First-principles data

orthorhombic LaInAlSn (#47) / r²SCAN / volume: 25.6 Å³/atom
tetragonal CdPb2SeTe2 (#119) / LDA / volume: 38.2 Å³/atom
tetragonal PbTiO3 / r²SCAN / volume: 13.0 Å³/atom; vs measured: volume = 12.66 Å³/atom (90 K, diffraction)
orthorhombic Mg3MoP4 (#31), uniaxial strain ∥ [100]: -0.5% / PET-OMAD-S (machine-learned potential) / volume: 23.4 Å³/atom
orthorhombic PbHgS2 (#31), external pressure of 1 GPa / HSE / volume: 27.7 Å³/atom
monoclinic Si6C4SnGe (#8) / optPBE-vdW / volume: 15.3 Å³/atom
tetragonal IrNiCu2 (#99) / LDA / volume: 11.6 Å³/atom
trigonal InCdGaF6 (#149), under biaxial strain of +3.6% in the (0001) plane / PET-MAD-S 1.6 (machine-learned potential) / volume: 17.2 Å³/atom
tetragonal CaMg2NSb (#123) / MS2 / volume: 18.4 Å³/atom
rhombohedral Mg2Co3Ga (#166), under biaxial strain of +1% in the (0001) plane / GGA-PBEsol / volume: 13.7 Å³/atom
tetragonal CsRb2ReO4 (#82) / GGA-PBEsol / volume: 21.7 Å³/atom
orthorhombic PtSn4 (#68) / HSE / volume: 23.6 Å³/atom; vs measured: volume = 23.39 Å³/atom (diffraction)
rhombohedral Ge2Pb7C (#160) / HSEsol / volume: 31.5 Å³/atom
RbKS (Pnma) / r²SCAN / volume: 32.5 Å³/atom
monoclinic Ta2O5 (#12), external pressure of 6 GPa / LDA / volume: 12.9 Å³/atom; vs measured: Ta2O5 (Pmmm) at ambient pressure: volume = 12.73 Å³/atom (diffraction)
trigonal AlSCl (#156), uniaxial strain ∥ [1-100]: +1.5% / r2SCAN+D3(BJ) / volume: 23.4 Å³/atom
Hf4InGa (C2/m) / GGA-PBEsol / volume: 20.1 Å³/atom
trigonal CdSe (#152) / Stillinger-Weber (force field) (remark: doubtful) / volume: 26.7 Å³/atom; vs measured: CdSe (P63mc): volume = 28.05 Å³/atom (diffraction)
Li3Zn (P-6m2) / r²SCAN / volume: 17.2 Å³/atom
orthorhombic GaAl2Sb3 (#71) / PET-OMAD-S (machine-learned potential) / volume: 22.5 Å³/atom
tetragonal Ni4BC (#123) / PET-OMat-S (machine-learned potential) / volume: 9.3 Å³/atom
TaGa (P21/m) / HSE / volume: 16.2 Å³/atom
monoclinic MgGa4O7 (#15), external pressure of 1.5 GPa / MACE-MPA-0+D3(BJ) (machine-learned potential) / volume: 12.3 Å³/atom
orthorhombic Ni2Te (#63), under biaxial strain of +0.5% in the (010) plane / rVV10 / volume: 18.3 Å³/atom
monoclinic CaMg5Se6 (#12) / GGA-PBEsol / volume: 21.1 Å³/atom
tetragonal Mg2Sc2Cd3Zn (#115) / r²SCAN / volume: 20.1 Å³/atom
orthorhombic K2CuI (#63) / r2SCAN+D3(BJ) / volume: 37.8 Å³/atom
monoclinic AlSb3S2Se4 (#8) / r²SCAN / volume: 38.0 Å³/atom
cubic Sc6SiGeC2 (#225) / LDA / volume: 16.4 Å³/atom
B3 ZnO / optB86b-vdW / volume: 12.1 Å³/atom; vs measured: ZnO (P63mc): volume = 11.90 Å³/atom (298 K, diffraction)
rhombohedral ZnSiN2 (#166), uniaxial strain ∥ [0001]: +0.8% / GGA-PBEsol / volume: 8.6 Å³/atom
Hf2AgCu (P4mm) / TM / volume: 17.7 Å³/atom